According to r²SCANh, 1T-hafnium(IV) selenide [No. 164] has a theoretical electronic band gap of 1.31 eV. Measurements on it find a band gap of 1.22 eV (CdI2-type layered hexagonal, single crystal, 300 K, optical absorption). At the r2SCAN meta-GGA level, Zr4AuIn3 [P4/mmm] shows a unit-cell edge length a of 3.141 Å, a lattice parameter c of 17.27 Å, a density of 8.832 g/cm3 and an average distance from each atom to its closest neighbor of 3.077 Å. At the r2SCAN meta-GGA level, Ga<sub>2</sub>Se<sub>2</sub>Te [No. 109] (+1% uniaxial strain along [001]) shows a unit-cell edge length a of 7.331 Å, a lattice parameter c of 10.93 Å, a density of 4.805 g/cm3, an average distance from each atom to its closest neighbor of 2.458 Å, a minimum first-shell coordination distance d<sub>min</sub> of Se of 2.430 Å and a largest Se–ligand distance in the first coordination shell of 2.476 Å. In the lab, unstrained Ga2Se2Te (I41md) shows a = 7.261, c = 10.72 Å (diffraction). At the mBEEF level, Fe<sub>2</sub>InMoN [No. 123] shows a net magnetic moment μ of 0.81 Bohr magnetons per atom. According to r2SCAN meta-GGA, trigonal BaSi2 [P-3m1] (-1.5% biaxial strain in the (10-10) plane) has a mean atomic volume of 25.0 Å³ per atom. Experiment gives unstrained BaSi2 (P-3m1) a volume of 25.20 Å³/atom (diffraction). At the r2SCAN meta-GGA level, BaSrPtZn [R3m] shows a DOS within ~0.2 eV of E<sub>F</sub> of 0.597 states/eV per atom, a free-carrier plasma energy averaged over all directions of 2.681 eV, an in-plane Drude plasma frequency of 2.667 eV, a ħω_p,c of 2.708 eV, an orientation-averaged ρλ product of 32.11 10⁻¹⁶ Ω m² and a bulk resistivity × MFP, basal plane of 32.25 10⁻¹⁶ Ω m². According to DFT (PBEsol), InMgSrZn [No. 160] (remark: without LO-TO splitting) has a top zone-centre optical mode of 257 cm⁻¹. According to r2SCAN meta-GGA, Cd<sub>4</sub>Hg<sub>2</sub>SSe<sub>4</sub>Te [No. 8] has a mean bond length at the S site for 4-fold coordination of 2.576 Å and a mean bond length at the Te site for 4-fold coordination of 2.798 Å. According to r²SCAN+D3(BJ)-ATM, CuGe<sub>2</sub>PdSc [No. 119] has a mean atomic volume of 16.2 Å³ per atom. According to SCAN0, hydrogen bromide phase III has a theoretical electronic band gap of 7.02 eV. According to r2SCAN meta-GGA, Ni<sub>3</sub>O<sub>6</sub>Pt [No. 146] (+3% biaxial strain in the (0001) plane) (remark: without LO-TO splitting) has a top zone-centre optical mode of 611 cm⁻¹. According to DFT (PBEsol), AlRhRuTi [No. 44] has a mean atomic volume of 13.6 Å³ per atom. At the DFT-LDA level, CaPb<sub>4</sub>S<sub>2</sub>Se<sub>3</sub> [No. 8] (remark: doubtful: it includes the strain energy of another functional's geometry) shows a formation energy from the elements of -0.87 eV atom⁻¹. At the PET-OMAD-S (machine-learned potential) level, AlIn<sub>3</sub>N<sub>2</sub>Sb<sub>2</sub> [No. 8] shows a mean atomic volume of 21.6 Å³ per atom. At the r2SCAN meta-GGA level, LiScAuAl [F-43m] shows a directional harmonic mean hole mass ⟨1/m<sub>h</sub>*⟩⁻¹ of 0.389 mₑ. At the DFT-LDA level, RbNaMgO2 [C2/c] (at 5 GPa) shows a theoretical electronic band gap of 3.01 eV. According to MS-PBEl, LaIr [R-3m] has a theoretical electronic band gap of 0.00 eV. At the MACE-MPA-0 (machine-learned potential) level, CoCr<sub>2</sub>O<sub>6</sub>Sn [No. 146] shows a lowest ω<sub>opt</sub>(Γ) (< 0 if imaginary) of 114.0 cm⁻¹. According to rVV10, Se<sub>3</sub>TeV<sub>2</sub> [No. 187] has a density of 5.781 g/cm3, an average distance from each atom to its closest neighbor of 2.582 Å, a unit-cell edge length a of 3.436 Å, a lattice parameter c of 26.20 Å and a mean distance d<sub>avg</sub> of the 6 nearest atoms from the V site of 2.583 Å. According to PBEsol+DMFT, L12 Ir<sub>3</sub>Nb has a largest persistent d-electron local moment in the paramagnet of 0.000 μB, a maximum instantaneous local moment of a d shell of 1.690 μB and a mass enhancement factor of 1.011. At the TASK level, Zn2HgSbI3 [Pm] shows a directional harmonic mean hole mass ⟨1/m<sub>h</sub>*⟩⁻¹ of 0.263 mₑ. At the DFT (PBEsol) level, Cu<sub>2</sub>Ni [No. 139] shows a mean atomic volume of 10.9 Å³ per atom. At the mTASK level, GeSi<sub>4</sub>Sn [No. 44] shows a theoretical lowest direct bandgap of 0.952 eV. According to vdW-DF3-opt2, AgGaInLa [No. 216] has a mean atomic volume of 23.0 Å³ per atom.